First-principles data

[r2SCAN] AuTi3N (Pm-3m, No. 221): enthalpy of formation = -1.14 eV/atom
[r2SCAN] MnP-type PtGe: enthalpy of formation = -0.47 eV/atom; vs observed: formation enthalpy -90.79 kJ/mol (direct synthesis calorimetry)